At the B1WC level, C4H12F4O2Se2Sn2 [P-1] (under 4 GPa pressure) shows a calculated lowest direct bandgap of 4.766 eV.
According to PET-OMat-S (machine-learned potential), Y3Ru2In [P4/mmm] has a cell volume per atom of 22.2 Å^3/atom.
According to rMS-RPBEl, MoPdNi2Ge2 (molybdenum palladium nickel germanide) [P4mm] (applied [110]–[001] shear of +3.6%) has a D(E) averaged from about 0.2 eV below to about 0.2 eV above EF of 0.824 states/eV per atom.
According to MACE-MPA-0 (machine-learned potential), CsRbAgP (cesium rubidium silver phosphide) [P2_1/m] has a softest optical mode frequency at q = 0 (negative if unstable) of 42.34 cm^-1.
According to DFT (PBEsol), Ba2TlSbO6 [P4/mmm] (P4/mmm order with 33% unlike pairs) has an energy relative to the ordered Fm-3m structure of 57.82 meV per atom.
According to r²SCAN+D3(BJ), C2F6Hg2O6S2 [P-1] (under 6 GPa pressure) has a cell volume per atom of 11.9 Å^3/atom. When C2F6Hg2O6S2 (P-1) at ambient pressure is measured, the volume is 15.53 Å³/atom (diffraction).
At the r²SCAN+rVV10 level, Hf3Mo2Se9Te [P3m1] (under 2 GPa pressure) shows a relative volume change of -4.784 %.
At the DSH level, CsAlTe2 (cesium aluminum telluride) [Immm] (under 8 GPa pressure) shows a calculated band gap of 1.97 eV.
At the DFT (PBEsol) level, InAsS3Se [P1] (at the lattice parameters of InPS3Se) shows a Voigt–Reuss–Hill shear modulus of 10.83 GPa, a VRH-averaged elastic modulus E of 28.38 GPa, a Poisson's ratio (Voigt–Reuss–Hill average) of 0.309, a longitudinal wave speed cL in a polycrystal of 3.102 km s⁻¹ and a polycrystalline shear wave velocity of 1.629 km s⁻¹.
According to DFT (PBEsol), palladium(II) fluoride [P4_2/mnm] (at the lattice parameters of NiF2) has a softest optical mode frequency at q = 0 (negative if unstable) of -190.5 cm^-1.
According to MACE-MPA-0 (machine-learned potential), intermetallic Hf4Fe3Rh [P4/mmm] has a c44 of 64.50 GPa, a Poisson's ratio (Voigt–Reuss–Hill average) of 0.300, a longitudinal wave speed cL in a polycrystal of 4.288 km s⁻¹, a polycrystalline shear wave velocity of 2.293 km s⁻¹ and a θD from the mean sound velocity of 303.3 K.
At the HISS level, Sc4PdPt2Ga [R-3m] (-0.75% uniaxial strain along [0001]) shows a D(E) averaged from about 0.2 eV below to about 0.2 eV above EF of 0.454 states/eV per atom.
According to HSE06 hybrid DFT, Zn2V3MnO8 (zinc vanadium manganese oxide) [R-3m] (biaxially strained by -0.75% in the (0001) plane) has a calculated band gap of 0.00 eV.
At the SCAN level, C15 NbCr2 [Fd-3m] (+2% uniaxial strain along [110]) shows a D(E) averaged from about 0.2 eV below to about 0.2 eV above EF of 1.033 states/eV per atom.
According to DFT-LDA, Zr2PdMn3Al2 [P3m1] (no spin) has a calculated band gap of 0.00 eV.
According to DFT (PBEsol), Ti4VC2N3 [R3m] has a density ρ of 5.470 g/cm³, a mean distance to the closest neighbouring atom of 2.091 angstrom, an a-axis length of 2.985 angstrom, a c-axis lattice parameter of 36.40 angstrom and an avg. NN distance at the V site (6 neighbors) of 2.072 angstrom.